Bi8O8Te3S in P4/mmm, #123 was studied in DFT (PBEsol), where its volume per atom equals 19.3 Å^3/atom.
Zr5HfS6 in P-62m, #189 was studied in TM, where its DOS within ~0.4 eV of EF equals 0.390 states/eV per atom.
Co16NiFe in C2/m, #12 was studied in MACE-MPA-0 (machine-learned potential), where its ΔEf equals 0.01 eV per atom.
D022 InPd3 (+1.5% uniaxial deformation along [100]) was studied in PET-OMat-S (machine-learned potential), where its volume per atom equals 16.5 Å^3/atom.
Nb4Hf3N7 in R-3m, #166 (at 6 GPa) was studied in DFT (r2SCAN), where its DOS within ~0.4 eV of EF equals 0.377 states/eV per atom.
Within TM, PtPdSi2 in Pmc21, #26 is found to have a ΔEf of -0.65 eV per atom.
CuAu-type copper indium disulfide (+0.8% biaxial strain parallel to (001)) was studied in evGW0@r2SCAN, where its calculated band gap equals 0.51 eV. Measurements on unstrained CuInS2 (chalcopyrite, I-42d) find a band gap of 1.53 eV.
Within BEEF-vdW, Sc3Hf3MnTeSe in P-6 (spins ferromagnetic) (remark: doubtful: it includes the strain energy of another functional's geometry) is found to have a ΔEf of -0.56 eV per atom.
PbCaTe2 in P4/mmm, #123 was studied in optB88-vdW, where its volume per atom equals 34.0 Å^3/atom.
Within DFT (r2SCAN), Al2Ni5Cu in I4/mmm, #139 is found to have a cell length a of 5.063 Å, a lattice parameter c of 6.905 Å, a density of 7.710 g/cc and an average distance from each atom to its closest neighbor of 2.487 Å.
Within WC, RbCuC2 in P42/mmc is found to have an average electron effective mass of 0.45 m_e.
Cd3Sn2Se2Te3 in C2/m was studied in DFT (PBEsol) (remark: without LO-TO splitting), where its highest-frequency Γ mode without LO–TO splitting equals 151 1/cm.
Sc2H2IBr3 in P3m1 was studied in BEEF-vdW, where its directionally averaged hole effective mass (harmonic mean) equals 1.085 m_e.
Rh5Cr in P4/mmm, #123 (+1.2% uniaxial deformation along [100]) was studied in DFT (PBEsol), where its volume per atom equals 13.2 Å^3/atom.
Within DFT-LDA, MnTlOSe in P4/nmm, #129 is found to have a net magnetic moment μ of 0.94 μ_B/atom.
L10 NiMn in P4/mmm (on the lattice of RuMn) was studied in MVS, where its calculated band gap equals 0.00 eV. Experiment gives unstrained NiMn (L1_0, P4/mmm) a band gap of 0 eV (a metal, no gap).
Within vdW-DF-cx, HfNb3O8 in Pmmm, #47 (uniaxial ε_[100] = +2%, ε⊥ = 0) is found to have a DOS within ~0.4 eV of EF of 0.511 states/eV per atom.
La2Ba2O5 in P21/c, #14 was studied in DFT (PBEsol) (remark: doubtful), where its average electron effective mass equals 0.93 m_e.
Within hybrid DFT (HSE06), Ru5Ti2 in R-3m, #166 is found to have a ΔEf of -0.05 eV per atom.
Within MACE-MPA-0 (machine-learned potential), L12 PtFe3 is found to have a volume per atom of 13.1 Å^3/atom. Experimentally, PtFe3 (Pm-3m) has a volume of 12.97 Å³/atom (diffraction).
HgCd6Se5Te2 in R3m was studied in DFT (PBEsol), where its calculated band gap equals 0.00 eV.
Zn6Hg2S7Se in P3m1, #156 was studied in MACE-MPA-0 (machine-learned potential), where its bulk modulus equals 61 GPa.
Within vdW-DF3-opt2, Sb2InSe4Cl in C2/m, #12 is found to have a calculated band gap of 0.88 eV.
Within DFT (PBEsol), Sc4GeAsTe2 in P2/m is found to have a ΔEf of -1.23 eV per atom.